DFT results

hexagonal-diamond Ge
functional: GFN1-xTB (tight binding)
mean atomic volume: 24.4 A^3/atom
experimental value: Ge (Fd-3m): volume 22.64 Å³/atom (298 K, diffraction)